Simulation summary

| Crystal | Symmetry | System | Functional | Remark | Result | observed |
|---|---|---|---|---|---|---|
| boron nitride (BN) | #42 | under uniaxial strain of -2% in the [010] direction | r2SCAN+rVV10 | - | lowest optical phonon at the zone centre (negative if imaginary) 761.1 cm⁻¹ | - |
| FeCu$_3$ | #123 | - | r2SCAN+rVV10 | - | density of states within about 0.4 eV of the Fermi level 0.687 states/eV per atom; largest spin moment on one atom 3.050 μB | - |
| caesium auride (CsAu) | #221 | constrained to the RbAu lattice | PBE+D3(BJ) | - | calculated band gap 0.73 eV | unstrained CsAu (CsCl type, Pm-3m): optical gap 2.6 eV (298 K) |
| As2Se3 | C2/m | - | rVV10 | - | lowest optical phonon at the zone centre (negative if imaginary) 44.99 cm⁻¹ | - |
| Mn$_2$ZnCuIn$_8$ | #89 | - | GGA-PBE | - | volume 20.9 Å³ per atom | - |
| GaAlNSb | Pmm2 | - | GGA-PBE | - | volume 19.0 Å³ per atom | - |
| ordered MoSSe$_{0.5}$Te$_{0.5}$ | #156 | +2.4% biaxial strain parallel to (0001) | PBE+D3(BJ) | - | calculated band gap 0.00 eV | - |
| Pb2SSe | R-3m | - | GGA-PBEsol | - | lowest optical phonon at the zone centre (negative if imaginary) 54.84 cm⁻¹ | - |
| FeS$_3$SeW | P3m1, no. 156 | - | rev-vdW-DF2 | - | formation energy -0.50 eV per atom | - |
| strontium hafnium oxide (SrHfO$_3$) | #127 | under uniaxial strain of -1.5% in the [110] direction | CHGNet 0.3.0+D3(BJ) (machine-learned potential) | - | volume 13.6 Å³ per atom | - |
| Ta$_2$Cr$_2$TiC$_5$ | #139 | - | r²SCAN | - | density of states within about 0.2 eV of the Fermi level 0.369 states/eV per atom; spin polarisation near the Fermi level 58.71 %; largest spin moment on one atom 2.477 μB | - |
| Na$_2$Nb$_2$O$_3$S$_3$ | #146 | - | GGA-PBEsol | - | volume 16.3 Å³ per atom | - |
| HfZr2S6 | I4/mmm | - | MACE-MPA-0 (machine-learned potential) | - | lowest optical phonon at the zone centre (negative if imaginary) 36.72 cm⁻¹ | - |
| ordered Sn$_{0.5}$Ge$_{0.5}$Te | #5 | - | MACE-MPA-0 (machine-learned potential) | - | volume 30.8 Å³ per atom | - |
| SrNiBO$_4$ | #37 | - | PBE+U | - | volume 15.1 Å³ per atom | - |
| TiGeO$_4$ | #113 | constrained to the SnGeO$_4$ lattice | GGA-PBE | - | electron effective mass 1.76 electron masses | - |
| RuIrNiCu | Pmm2 | -1.5% uniaxial strain along [100] | LDA | - | density of states within about 0.2 eV of the Fermi level 1.005 states/eV per atom; mean Fermi velocity 3.026 10⁵ m/s | - |
| C | - | sheet, +2% uniaxial strain in its plane, at right angles to a shortest lattice vector | AIREBO (force field) | without LO-TO splitting | highest zone-center phonon 1796 cm⁻¹ | - |
| BaCd$_2$Sb$_2$ | #164 | - | LDA | - | density of states within about 0.2 eV of the Fermi level 0.053 states/eV per atom | - |
| HfSi | Cmcm | - | PET-OMat-S (machine-learned potential) | - | volume 20.1 Å³ per atom | HfSi (Pnma): volume 16.97 Å³/atom (diffraction) |
| ordered Ga$_{0.5}$Al$_{0.5}$N | #156 | constrained to the InAlN$_2$ lattice | HSEsol | - | calculated smallest direct gap 2.585 eV | - |
| CuAlCr4S8 | F-43m | +2% biaxial strain in the (111) plane | GGA-PBE | doubtful: so small a gap may close between the k-points | calculated band gap 0.02 eV | - |
| Ni$_2$PdIrSi$_2$Ge$_2$ | No. 6 | - | LDA | - | density of states within about 0.2 eV of the Fermi level 0.300 states/eV per atom | - |
| ordered ZnS$_{0.5}$Se$_{0.5}$ | #115 | +0.75% biaxial strain parallel to (001) | rVV10 | - | energy relative to the unstrained cell 0.559 meV/atom; mean in-plane stress, positive in tension 0.560 GPa | - |